Simulation summary

[TM] ScHgOSe in C2/m: theoretical band gap = 0.71 eV
[PBEsol] PtZn3 in P4/mmm: energy of formation = -0.25 eV/atom
[PBEsol] MgHfIrAl in F-43m: highest zone-centre vibration of the computed cell = 365.1 cm⁻¹
[PET-MAD-S 1.6 (machine-learned potential)] Ag3FrS2 in P-3m1 (remark: doubtful: it relaxed to a cell whose proportions differ from the given one's by over 8%): volume = 32.1 Å³/atom
[HSE06] Y2Ga2Se in C2/m: volume = 22.3 Å³/atom
[r²SCAN] Cu2ScLa in P4/mmm, lattice parameters set to LaScZn2 values: mean distance to the nearest neighbour = 2.930 Å, mean distance from the Cu site to its 13 nearest neighbours = 3.185 Å
[r²SCAN] LuTiGe4 in Amm2: energy of formation = -0.49 eV/atom
[SevenNet-l3i5 (machine-learned potential)] alpha-VIr in Cmmm, -0.5% uniaxial strain along [100] (remark: doubtful: it relaxed to a cell whose proportions differ from the given one's by over 8%): volume = 13.9 Å³/atom; vs measured: unstrained VIr (Cmmm): volume = 13.67 Å³/atom (diffraction)
[rVV10] BBr3 in P63/m, external pressure of 3 GPa (remark: without LO-TO splitting): top optical phonon = 761 cm-1
[SCAN0] bct Si in I4/mmm: theoretical smallest direct gap = 1.763 eV; vs measured: Si (Fd-3m): smallest direct gap = 3.38 eV (298 K, approximate, transition at zone centre, electromodulation reflectance)
[AM05] Sr3S2Se in P-3m1: hole mass (harmonic mean over directions) = 0.516 m_e
[rVV10] MoSSe in P3m1: energy of formation = -0.77 eV/atom
[PBEsol] ScNbO4 in Cmc21: theoretical band gap = 2.91 eV; vs measured: ScNbO4 (monoclinic wolframite-type, P2/c): band gap = 4.8 eV (powder, UV-vis diffuse reflectance)
[HSE06+BSE] KCsS in R-3m: binding energy of the lowest direct exciton = 0.654 eV
[r2SCAN+rVV10] r-BN in R3m, external pressure of 4.5 GPa (remark: without LO-TO splitting): top optical phonon = 1384 cm-1; vs measured: BN (rhombohedral, ABC stacking, R3m) at ambient pressure: highest zone-centre phonon = 1366 cm⁻¹ (powder, Raman spectroscopy)
[vdW-DF2] CuAcOTe in P4/nmm (remark: without LO-TO splitting): top optical phonon = 374 cm-1
[PET-MAD-S 1.6 (machine-learned potential)] ordered Mg0.5Zn0.5Sc2O4 in R3m (remark: without LO-TO splitting): top optical phonon = 677 cm-1
[r2SCAN+rVV10] Bi4SnS7 in P-3m1, ε = +2.4% along [11-20], all other strain components zero: lowest optical phonon at the zone centre (negative if imaginary) = 12.12 cm⁻¹
[r²SCAN] CoW in Pmma, -0.75% (001) biaxial strain: density of states within about 0.2 eV of the Fermi level = 0.815 states/eV per atom, mean Fermi velocity = 4.013 10⁵ m/s, energy relative to the unstrained cell = 2.632 meV/atom, mean in-plane stress, positive in tension = -4.459 GPa
[PBEsol] TiSn3C4 in R3m: volume = 15.1 Å³/atom
[G0W0+BSE] MgO in Fm-3m, uniaxial strain ∥ [110]: +0.8%: refractive index at 589 nm with excitons = 1.774; vs measured: unstrained MgO (Fm-3m): refractive index = 1.74 (mean index)
[v2-sregTM] Cr3Ge in Pm-3n: density of states within about 0.2 eV of the Fermi level = 0.772 states/eV per atom
[PET-OMat-S (machine-learned potential)] OsMn2Si in F-43m (remark: not the ground state): energy of formation = -0.33 eV/atom
[PBEsol] CoLaPoO6 in P312: volume = 13.5 Å³/atom